Computed values

formula, space group, measured, theory, remark, ΔE_f [eV/atom]
Dy₂Mn₁₂P₇, P-6, -, PBE, -, -0.7
lanthanum zirconate (La₂Zr₂O₇), Cmc2₁, "La2Zr2O7 (Fd-3m): formation enthalpy -4102 kJ/mol, or -3.865 eV/atom (powder, 298 K, high-temperature oxide melt drop solution calorimetry)", PBEsol, -, -3.6
ordered In₀.₇₅Ga₀.₂₅P, R3m, -, PBEsol, -, -0.2
Ti₂V₂Si₃Ni, Pm, -, PET-OMat-S (machine-learned potential), -, -0.5
Ce₂ZrS₆, P-3m1, -, LDA, -, -1.8
Zn₂GeS₃, P3m1, -, rev-vdW-DF2, -, -0.6
MnFeNi₂, Pmm2, -, PBEsol, -, 0.0
ordered Ta₁.₅Nb₀.₅C, P2₁/m, -, r²SCAN, -, -0.7
LaYAl₂O₆, I-42m, -, RPBE, doubtful: it includes the strain energy of another functional's geometry, -3.1
wurtzite indium(III) phosphide, -, "InP (F-43m): formation enthalpy -70.2 kJ/mol (298 K, tin solution calorimetry)", optB88-vdW, -, -0.2
BaZrS3, P63/mmc, -, PBE, -, -1.8
ZnGeAl, P4mm, -, revTPSS, doubtful: it includes the strain energy of another functional's geometry, 0.2
Pb₃Zr₂HfO₉, Pm, -, PBEsol, -, -2.6
Sn₂Si₅C₂Ge₅, R3m, -, PET-MAD-S 1.6 (machine-learned potential), -, 0.3
alpha′-CoFe, -, -, r²SCAN, doubtful: it includes the strain energy of another functional's geometry, -0.2
IrAl₂, P4/mmm, -, PBE, -, -0.7